TiSSe (P3m1) by PBE+D3(BJ) → volume 19.3 Å³/atom
AuCu2AsSe2S2 (Cmm2, orthorhombic) by GGA-PBE → volume 21.8 Å³/atom
yttrium copper cobalt phosphide YCuCoP2 (I-4m2, tetragonal) by MACE-MPA-0 (machine-learned potential) → volume 14.5 Å³/atom
ordered Na0.75Li0.25I (Pm-3m, cubic) by GGA-PBEsol → volume 31.2 Å³/atom
2H-tungsten disulfide by LDA → volume 17.0 Å³/atom; vs experiment: volume = 17.68 Å³/atom (diffraction)
MnPtTe2 (P-3m1) by MACE-MPA-0 (machine-learned potential) → volume 22.9 Å³/atom
FePd2Co3Ni3 (P31m) by PET-OMat-S (machine-learned potential) → volume 11.9 Å³/atom
ordered Ga0.2Al0.8Sb (Imm2, orthorhombic) by PET-OMAD-S+D3(BJ) (machine-learned potential) → volume 28.1 Å³/atom
Al3GaNAs3 (Cm, monoclinic) by GFN1-xTB (tight binding) → volume 19.1 Å³/atom
ordered In0.5Al0.5Sb0.25P0.25As0.5 (Pm, monoclinic) by r²SCAN → volume 26.3 Å³/atom
ordered Ga0.5Al0.5P (Pmc21, orthorhombic) by LDA → volume 20.1 Å³/atom
lanthanum zinc lead silicide La2Zn6Pb3Si (P-6m2, hexagonal) by r²SCAN → volume 22.6 Å³/atom